First-principles data

formula & space group & case & measured & method & remark & result \\
\hline
BaF6V2 & No. 162 & (11-20) face, 5.5 Å thick film & - & HISS & not the ground state & highest spin moment of any atom 2.354 μB \\
GdO3Sc & No. 11 & (001) face, 12.0 Å thick film & - & GGA-PBEsol & - & highest spin moment of any atom 6.860 μB \\
CoCrCu2O4 & No. 12 & - & - & GAM & - & highest spin moment of any atom 2.906 μB \\
CuGdO3 & No. 167 & Cd-on-Cu substitution, 1/8 substitution & - & r²SCAN & doubtful & highest spin moment of any atom 6.921 μB \\
CrCs2I6In & No. 225 & (110) face, 16.6 Å thick film & - & HISS & not the ground state & highest spin moment of any atom 3.439 μB \\
Br4Cl2ReTl2 & No. 12 & (110) face, 23.0 Å thick film & - & GGA-PBEsol & not the ground state & highest spin moment of any atom 1.858 μB \\
I2Sr & No. 61 & Te-on-I substitution (3-fold site), 1/16 substitution & - & AM05 & doubtful: differences from other cells or methods may come from unequal k-meshes, smearings or other settings & highest spin moment of any atom 0.816 μB \\
F2FeO2Sb & No. 15 & - & - & AM05 & - & highest spin moment of any atom 3.971 μB \\
Mn2O3Ra & No. 12 & - & - & DFT-LDA & - & highest spin moment of any atom 4.093 μB \\
CaO3V & - & (100) film, approx. thickness 8 Å, Se instead of the outermost O & - & HSE & - & highest spin moment of any atom 1.504 μB \\
AcO3Sc & No. 74 & Zr-on-Ac substitution, 1/8 substitution & - & HISS & doubtful: differences from other cells or methods may come from unequal k-meshes, smearings or other settings & highest spin moment of any atom 0.511 μB \\
lithium niobate-type MgO3Ti & - & W-on-Mg substitution, 1/8 substitution & - & r²SCAN & doubtful: the result may have an error that comes from the set-up or the analysis & highest spin moment of any atom 1.009 μB \\
MnO6V2Zr & No. 146 & - & - & r2SCAN+rVV10 & - & highest spin moment of any atom 4.255 μB \\
CuAu-type NiPt & - & - & Ni0.5Pt0.5 (alloy, Fm-3m): ordered moment = 0.28 μB (for Ni, magnetic diffuse neutron scattering) & vdW-DF-cx+SOC & doubtful: the run may have ended in a false, metastable or unconverged electronic or spin state & highest spin moment of any atom 0.564 μB \\
RbScTe2 & No. 194 & neutral vacancy on the Sc sublattice, supercell of 32 atoms & - & GGA-PBEsol & - & highest spin moment of any atom 0.098 μB \\
InMoO4 & No. 14 & - & - & r²SCAN & - & highest spin moment of any atom 0.892 μB \\
CaCr2O6 & C2/m & - & - & r²SCAN & - & highest spin moment of any atom 1.081 μB \\
IrS2O8 & C2/m & - & - & AK13 & - & highest spin moment of any atom 0.642 μB \\
β-BiFeO3 & - & - & BiFeO3 (rhombohedrally distorted perovskite, R3c): ordered moment = 4.11 μB (single crystal, for Fe) & r2SCAN+rVV10 & not the ground state & highest spin moment of any atom 4.071 μB \\
HfO8Ti2V & No. 71 & - & - & r²SCAN & - & highest spin moment of any atom 0.831 μB; near-Fermi-level density of states (DOS, window half-width ≈ 0.4 eV) 0.229 states/eV per atom; degree of spin polarisation around EF 99.76 % \\
zircon GdO4V & - & - & - & HSE & - & highest spin moment of any atom 6.941 μB \\
CuGeO3 & No. 14 & (010) face, 6.8 Å thick film & - & r2SCAN+D3(BJ) & - & highest spin moment of any atom 0.652 μB \\
Co3Fe2Ge & No. 164 & (10-10) face, 3.4 Å thick film & - & GGA-PBEsol & doubtful: the result may have an error that comes from the set-up or the analysis & highest spin moment of any atom 2.910 μB \\
Cl2Mn2S & No. 12 & - & - & r2SCAN+rVV10 & - & highest spin moment of any atom 4.463 μB \\